Simulation summary

[PW91] (101̄0)-oriented wurtzite GaSb surface (P6₃mc, #186), thickness t = 14.9 Å: E_vac − E_VBM = 4.46 eV; vs experimental value: GaSb (F-43m): ionisation energy = 4.71 eV (photothreshold)
[r²SCAN] Cd₄S₂SeTe (Pm, #6), neutral tellurium-on-cadmium antisite defect (next to 1 S, 1 Se and 2 Te), 32-atom cell, chemical potentials of the pure elements (remark: doubtful): defect formation enthalpy ΔH_f = 3.18 eV
[PET-OMat-S (machine-learned potential)] rock-salt AlAs (Fm3̄m, #225): mean atomic volume = 18.7 Å3/atom; vs experimental value: AlAs (F-43m): volume = 22.67 Å³/atom (diffraction)
[r²SCAN] Li₂Zn₂PAs (R3m, #160), phosphorus-site carbon, +1.2% equibiaxial strain in (0001) ∥ cubic {111}, replacing 1 in every 4 (remark: doubtful: it includes the strain energy of another functional's geometry): energy of substitution = 4.05 eV
[PBEsol] Sc₃AlInN₅ (Cm, #8): electron effective mass = 0.49 mₑ
[PBE] Cs2AgCuO2 (C2/m), (010) surface, 8.9 Å film: E_vac − E_VBM = 2.63 eV
[WC] HfTaNbC₃ (Imm2, #44): theoretical bandgap = 0.00 eV
[PBEsol] PtPdNi₂Si₃Ge (Pm, #6): average distance from Ge to its 6 nearest neighbors = 2.502 Å, average distance from Si to its 6 nearest neighbors = 2.420 Å